DFT results

compound	space group	theory	V/N [Å3/atom]	expt.
MnSb2O6	P-31m	PBE	12.6	volume 12.16 Å³/atom (298 K, diffraction)
NaOH (sodium hydroxide)	R-3	PBE	14.3	NaOH (P21/m): volume 10.98 Å³/atom (diffraction)